First-principles data

| Formula | Symmetry | Case | Method | Result | experimental value |
|---|---|---|---|---|---|
| 33R-SiC | - | external pressure of 8 GPa | DFT-PBEsol | V/N 10.0 Å^3/atom | SiC (P3m1) at ambient pressure: volume 10.34 Å³/atom (diffraction) |
| tetragonal In2CS | I-42d, tetragonal | - | DFT-PBEsol | second-order elastic constant C13 70.05 GPa; second-order elastic constant C33 114.5 GPa; second-order elastic constant C44 53.39 GPa; Poisson's ratio (Voigt–Reuss–Hill average) 0.308; speed of sound (longitudinal, polycrystalline) 4.946 km/s; polycrystalline shear wave velocity 2.606 km/s | - |
| rhombohedral Fe2Co2Pd3 | R3m, rhombohedral | +2.4% (0001) biaxial strain | SOGGA | near-Fermi-level density of states (DOS, window half-width ≈ 0.2 eV) 0.988 states/eV per atom; spin polarisation in the vicinity of the Fermi level -64.42 %; maximum site-projected spin moment 2.865 μB | - |
| cubic ordered Ta0.5Nb0.5W0.5Mo0.5 | F-43m, cubic | - | DFT (r2SCAN) | near-Fermi-level density of states (DOS, window half-width ≈ 0.2 eV) 0.652 states/eV per atom; average electron speed at the Fermi level 7.301 10⁵ m/s | - |